Calculated properties

Compound & Space group & System & Functional & Remark & Mean atomic volume [Å³ per atom] & measured \\
\hline
K2ZrWO6 & No. 123 & under biaxial strain of -0.8% in the (100) plane & PBEsol & - & 13.0 & - \\
Fe13Co3 & No. 123 & - & PBEsol & - & 11.0 & - \\
BiP3Se2Te4 & Imm2 & - & PBEsol & - & 24.4 & - \\
ReO3-type scandium fluoride & - & - & r2SCAN+SOC & - & 16.5 & volume = 16.15 Å³/atom (300 K, diffraction) \\
trirutile Cr2TeO6 & - & under biaxial strain of +0.75% in the (001) plane & MACE-MPA-0 (machine-learned potential) & not the ground state & 11.0 & unstrained Cr2TeO6 (P42/mnm): volume = 10.35 Å³/atom (diffraction) \\
Ti3VO8 & No. 21 & uniaxial strain ∥ [100]: -1% & PET-OMat-S (machine-learned potential) & - & 11.7 & - \\
Sn2WSiO8 & No. 160 & - & r²SCAN & - & 26.5 & - \\
GeSiN2O & Cm & - & MACE-MPA-0 (machine-learned potential) & - & 13.1 & - \\
TaPtS4 & No. 12 & at p = 4 GPa & LDA & - & 17.1 & - \\
In2BAlN4 & I-4 & - & SevenNet-l3i5 (machine-learned potential) & - & 11.5 & - \\
silver telluride (Ag2Te) & No. 139 & - & MACE-MPA-0 (machine-learned potential) & - & 25.4 & Ag2Te (P21/c): volume = 22.61 Å³/atom (diffraction) \\
lanthanum bismuthide (LaBi) & No. 225 & - & PBE & - & 36.9 & - \\
ZrSiC2 & No. 160 & - & PET-MAD-S 1.6 (machine-learned potential) & - & 13.4 & - \\
Gd2CuO4 & I4/mmm & - & PBEsol & - & 12.5 & volume = 12.85 Å³/atom (diffraction) \\
In4PAs3 & No. 160 & uniaxial strain ∥ [11-20]: +1.2% & r²SCAN & - & 27.9 & - \\
CoFe2Ni & P4/mmm & - & EAM (force field) & - & 11.4 & - \\